Simulation summary

formula, space group, system, theory, remark, result, measured
MnRu2Se5, R3m, -, r²SCAN+rVV10, -, formation energy per atom -0.34 eV atom⁻¹, -
ZnBeSe2, P-4m2, -, r²SCAN+rVV10, -, density ρ 4.90 g/cm³; energy above the convex hull of competing phases 28 meV per atom; cohesive energy 3.60 eV atom⁻¹, -
Mn2FeMoO6, R3, -, r²SCAN+U, -, mean atomic volume 11.1 Å³/atom, -
ordered NiSe0.5S0.5, P2_1/m, -, r²SCAN+rVV10, -, formation energy per atom -0.42 eV atom⁻¹, -
FeSc2RuTe6, Pmn2_1, -, r²SCAN+rVV10, -, magnetic moment 0.00 μB per atom, -
KNaTi2Te4, P2/c, -, r²SCAN, the magnetic order is undecided, largest atom-resolved magnetic moment 0.94 Bohr magnetons; magnetization 0.10 T, -
Ba2Ir2S5, P2/c, -, r²SCAN, -, mean atomic volume 22.9 Å³/atom, -
Li2AgVO4, Pmn21, (230) surface, r²SCAN, -, E_surf 0.50 J m⁻², -
NbPt3, I4/mmm, -, r²SCAN, -, mean atomic volume 15.6 Å³/atom, NbPt3 (P21/m): volume = 15.35 Å³/atom (diffraction)
In4As2Se3, P2_1, -, r²SCAN+rVV10, -, theoretical E_gap 1.06 eV, -
LaZnPO(102) surface, P4/nmm, -, r²SCAN, -, E_surf 0.71 J m⁻², -
Zr2Cr3Ni, Cmcm, -, r²SCAN, -, magnetic moment 0.39 μB per atom, -
NiPtS2, Pmna, -, r²SCAN+rVV10, -, density ρ 7.79 g/cm³; energy above the convex hull of competing phases 36 meV per atom; cohesive energy 4.77 eV atom⁻¹, -
Sr2Hf7O16, R-3, -, "r²SCAN, at 300 K with vibrations", -, phonon-corrected volume V at room temperature from the r2SCAN meta-GGA 12.64 Å³/atom, -
YSn2O3F, Imm2, -, HSE, -, theoretical E_gap 1.54 eV, -
BiAsS3, P2_12_12_1, -, r²SCAN+rVV10, -, density ρ 5.19 g/cm³; energy above the convex hull of competing phases 38 meV per atom; cohesive energy 3.24 eV atom⁻¹, -
MoNi(001) surface, P4/nmm, no spin, r²SCAN, -, E_surf 2.41 J m⁻², -
HfB4O8, Pnma, -, HSE, -, formation energy per atom -2.72 eV atom⁻¹, -
PuNi3-type PrNi3, -, -, r²SCAN, 4f moments left out; the magnetic order is undecided, largest atom-resolved magnetic moment 0.36 Bohr magnetons; magnetization 0.10 T; Fermi-level spin polarization magnitude 38 %; magnetic energy difference ΔE = E_other − E_FM (lowest-energy other order) 1 meV per magnetic atom, saturation moment per atom = 0.393 μB (probably not fully saturated)
zinc titanium nitride (ZnTiN2), Pmc2_1, -, HSE, -, theoretical E_gap 3.45 eV, -
LiCdBi, Pnma, start: HSE06, G₀W₀@HSE06 with spin-orbit coupling, -, "classification margin from one-shot GW 0.43 eV; E_inv (G0W0, negative for inverted bands) -0.43 eV; lasting inversion energy from one-shot GW -0.43 eV", -
Ni2GaAlS5, Pmc2_1, -, r²SCAN+rVV10, -, mean atomic volume 17.9 Å³/atom, -
Au2HfS3, C2/m, -, r²SCAN+rVV10, -, formation energy per atom -0.90 eV atom⁻¹, -
Co2Te3, C2/m, -, r²SCAN+rVV10, -, formation energy per atom -0.04 eV atom⁻¹, -
ThMn4Sb12, Im-3, -, r²SCAN, -, magnetic moment 0.00 μB per atom, -
AgInGe2As4, I-4, -, r²SCAN, -, magnetic moment 0.00 μB per atom, -
BaTa20Te10, I4/m, -, "a learned potential, on a structure that the potential relaxed and DFT didn't", -, "V_MLIP (MLIP-relaxed geometry, not DFT-relaxed) 23.71 Å³/atom; MLIP formation energy (MLIP-relaxed structure, no DFT relaxation) -0.307 eV atom⁻¹; ΔE_MLIP vs. competing phases (MLIP-relaxed, not DFT-relaxed) 77 meV per atom", -
zirconium oxynitrate (ZrO(NO3)2), P2_1, -, r²SCAN+rVV10, -, mean atomic volume 13.7 Å³/atom, -
Ag3GaI6, C2, -, r²SCAN, -, bulk modulus B 11 GPa, -
BaSn2As2, R-3m, -, r²SCAN+rVV10, -, elastic shear modulus 32 GPa; Young modulus 78 GPa, -
TiNb3VTe4, Cm, -, r²SCAN, -, magnetic moment 0.00 μB per atom, -
Cr(BF4)F2, R3m, -, r²SCAN+U, -, formation energy per atom -2.94 eV atom⁻¹, -